Formula  Space group  Case  Theory  Remark  Calculated lowest direct band-gap energy E_dir [eV]  experiment
monoclinic Se1 Te5  C2  (100) facet, film thickness 5.9 Å  HSE06  -  1.166  -
InSc2BN4  Cm  (010) surface, 8.6 Å film  r2SCAN  doubtful: the cells may differ in a second way, such as a distortion that only some of them made, so their differences needn't come from the stated change  1.081  -
trigonal MgGeN2 (magnesium germanium nitride)  P3m1  (11-20) facet, film thickness 8.1 Å  HSE06  -  1.906  MgGeN2 (Pna21): band gap 4.28 eV (film, optical transmittance)
monoclinic LaLuO3 (lanthanum lutetium oxide)  P2_1/m  -  r2SCAN  -  4.451  LaLuO3 (Pnma): optical gap 5.6 eV (at an unstated temperature, on a single crystal)
orthorhombic Mo1 Te4 W1  Pmma  two-dimensional structure, 2-layer slab  WC  -  0.975  -
corundum-type indium oxide  R-3c  (0001) facet, film thickness 12.1 Å  HSE06@PBE  -  2.711  bulk In2O3 (Ia-3): band gap 2.7 eV
rhombohedral Hg1 Te2 Zn1  R3m  (11-20) facet, film thickness 6.8 Å  PBE+D3(BJ)  -  1.049  -
orthorhombic S2 Se1 Zn3  Imm2  -  PBEsol+D3(BJ)  -  1.983  -
monoclinic MgSiO3 (magnesium metasilicate)  C2/m  -  PBE  -  4.481  MgSiO3 (enstatite, Pbca): band gap 8.8 eV (300 K, normal-incidence specular reflectance)
zinc-blende hafnium carbide  -  (110) facet, film thickness 7.1 Å  HSE06  -  1.007  -
2H-cadmium iodide  -  two-dimensional structure, 4-layer slab  MS2  -  2.829  CdI2 (P63mc): smallest direct gap 3.8 eV (at an unstated temperature, by optical reflectivity, on a single crystal)
hexagonal zinc telluride  P6_3mc  (10-10) facet, film thickness 11.3 Å  PBE  -  1.564  ZnTe (P63mc): band gap 2.3 eV (nanostructure, micro-photoluminescence of single nanowires at room temperature)